Formula; Space group; System; Method; Theoretical band gap [eV]; lab value
tetragonal Li4CaSe2I2; P4/mmm; -; HSE06@PBE; 3.6; -
tetragonal Ga2AlAs3; I-4m2; biaxially strained by +3% in the (001) plane; HSE06@PBE; 0.8; -
rhombohedral Mg3ZnO4; R-3m; ε_[11-20] = +0.5%, uniaxial; r²SCANh; 4.7; -
β-H2NiO2; -; initial symmetry C2/m; r²SCAN+rVV10; 2.5; band gap = 3.5 eV (powder, UV-Vis diffuse reflectance edge)